Simulation summary

ScHf₄N₄ (I4/m, #87) | G0W0 from r2SCAN | G0W0 electron lifetime at 2 eV 6.8 fs | mean free path for inelastic scattering of 2 eV electrons at the G0W0 level 3.6 nm | mean free path for inelastic scattering of 5 eV electrons at the G0W0 level 0.5 nm | G0W0 hole lifetime at 2 eV 6.0 fs | G0W0 hole inelastic mean free path at 2 eV 2.1 nm
CaAgVO₄ (Pnma, #62) | r2SCAN | B0 60 GPa
2H-copper aluminum dioxide | r2SCAN0 | mean atomic volume 9.8 Å^3/atom; vs observed: volume = 9.99 Å³/atom (diffraction)
MgRhBi (Pnma, #62) | r2SCAN+rVV10 | crystallographic density Dx 8.95 g/cm^3 | formation energy with respect to competing phases 133 meV/atom | cohesive energy 3.63 eV/atom | density of states at the Fermi energy 0.52 per eV per atom